Computed values

| formula | symmetry | theory | result | experimental value |
|---|---|---|---|---|
| antiperovskite Lu3AlC | Pm-3m | first-order quasi-harmonic phonons in HSE06 (with r2SCAN's k-mesh correction) | quasi-harmonic atomic volume at 300 K (HSE06) 21.61 Å3/atom; absolute ratio of negative- to positive-Grüneisen mode contributions to thermal expansion at 300 K (HSE06) 0.00 % | - |
| Hf4NaN5 | Immm | first-order quasi-harmonic phonons in HSE06 (with r2SCAN's k-mesh correction) | quasi-harmonic atomic volume at 300 K (HSE06) 11.81 Å3/atom; absolute ratio of negative- to positive-Grüneisen mode contributions to thermal expansion at 300 K (HSE06) 0.00 % | - |
| cubic gallium(III) phosphide | - | first-order quasi-harmonic phonons in HSE06 (with r2SCAN's k-mesh correction) | quasi-harmonic atomic volume at 300 K (HSE06) 20.56 Å3/atom; absolute ratio of negative- to positive-Grüneisen mode contributions to thermal expansion at 300 K (HSE06) 9 %; HSE06 axial thermal expansivity along a at T = 300 K 4.9 ×10⁻⁶ K⁻¹; thermal expansion coefficient along the b axis at 300 K (HSE06) 4.9 ×10⁻⁶ K⁻¹; c-axis CTE (HSE06, 300 K) 4.9 ×10⁻⁶ K⁻¹; lowest eigenvalue of the HSE06 thermal expansion tensor α_ij at T = 300 K 4.9 ×10⁻⁶ K⁻¹ | volume = 20.24 Å³/atom (diffraction), linear thermal expansion coefficient = 5.3 10⁻⁶/K (zincblende, 300 K), linear thermal expansion coefficient = 5.3 10⁻⁶/K (cubic) |
| Al3NdCaO7 | Cmm2 | first-order quasi-harmonic phonons in HSE06 (with r2SCAN's k-mesh correction) | quasi-harmonic atomic volume at 300 K (HSE06) 12.99 Å3/atom; absolute ratio of negative- to positive-Grüneisen mode contributions to thermal expansion at 300 K (HSE06) 1 % | - |
| Sc3SeS2 | P-3m1 | first-order quasi-harmonic phonons in HSE06 (with r2SCAN's k-mesh correction) | quasi-harmonic atomic volume at 300 K (HSE06) 18.59 Å3/atom; absolute ratio of negative- to positive-Grüneisen mode contributions to thermal expansion at 300 K (HSE06) 0.00 % | - |
| Ga2PbO4 | Ama2 | first-order quasi-harmonic phonons in HSE06 (with r2SCAN's k-mesh correction) | quasi-harmonic atomic volume at 300 K (HSE06) 15.52 Å3/atom; absolute ratio of negative- to positive-Grüneisen mode contributions to thermal expansion at 300 K (HSE06) 5 % | volume = 15.07 Å³/atom (diffraction) |
| Al11O15N | P1 | first-order quasi-harmonic phonons in HSE06 (with r2SCAN's k-mesh correction) | quasi-harmonic atomic volume at 300 K (HSE06) 9.25 Å3/atom; absolute ratio of negative- to positive-Grüneisen mode contributions to thermal expansion at 300 K (HSE06) 0.00 % | - |
| calcium ferrite-type MgAl2O4 | Pnma | first-order quasi-harmonic phonons in HSE06 (with r2SCAN's k-mesh correction) | quasi-harmonic atomic volume at 300 K (HSE06) 8.64 Å3/atom; absolute ratio of negative- to positive-Grüneisen mode contributions to thermal expansion at 300 K (HSE06) 0.00 % | MgAl2O4 (Fd-3m): volume = 9.87 Å³/atom (diffraction) |